1. Zn2Mg3S5 (R3m), lattice fixed to that of Cd3Zn2S5: r2SCAN meta-GGA (remark: without LO-TO splitting) top zone-centre optical mode 381 cm^-1
2. Ba2TaO4 (I4/mmm): HSE06 hybrid DFT lowest zone-center optical phonon frequency (negative if imaginary) 85.69 cm^-1
3. Sc4PTe4 (C2/m): HSE06 hybrid DFT formation energy from the elements -1.51 eV/atom
4. In2MgSe4 (R-3m): r2SCAN+D3(BJ) lattice constant a 4.065 Å, length of lattice vector c 39.81 Å, calculated density 4.982 g/cm³, average nearest-neighbor distance 2.568 Å; vs measured: a = 4.03, c = 39.7 Å
5. Cu4K3RbO4 (Imm2): HSE06 hybrid DFT largest normal-mode wavenumber at the simulation cell's Brillouin-zone center 622.0 cm^-1, mixing enthalpy with respect to Cmcm KCuO and Cmcm RbCuO 4.049 meV/atom
6. Cd4STe3 (I-42m): GGA-PBEsol Debye temperature (elastic) 170.8 K
7. Zn3Ti (P63/mmc): GGA-PBEsol volume 14.2 Å3/atom; vs measured: Zn3Ti (Pm-3m): volume = 15.20 Å³/atom (diffraction)
8. Hf2VIn (P4/mmm): PET-OMat-S (machine-learned potential) formation energy from the elements -0.06 eV/atom
9. Zn2CaPCl3 (Pm): GGA-PBEsol modulus of rigidity (Hill average) 10.83 GPa, modulus of elasticity (Hill average) 28.88 GPa, Poisson's ratio νH in the Hill approximation 0.334, speed of sound (longitudinal, polycrystalline) 3.780 km s⁻¹, polycrystalline shear wave velocity 1.890 km s⁻¹
10. Al2ZnPtSr (I4mm): AM05+SOC (remark: doubtful: it includes the strain energy of another functional's geometry) formation energy from the elements -0.56 eV/atom
11. Al5PSb4 (R3m): GGA-PBEsol C33 113.5 GPa, C44 27.04 GPa, Poisson's ratio νH in the Hill approximation 0.274, hardness (Vickers, empirical estimate) 4.631 GPa, speed of sound (longitudinal, polycrystalline) 4.983 km s⁻¹, polycrystalline shear wave velocity 2.779 km s⁻¹
12. ZrSc3As2 (P-4m2): GGA-PBEsol density of states within about 0.2 eV of the Fermi energy 0.834 states/eV per atom, modulus of rigidity (Hill average) 55.56 GPa, modulus of elasticity (Hill average) 140.2 GPa, C11 148.3 GPa, C12 63.20 GPa, C13 64.06 GPa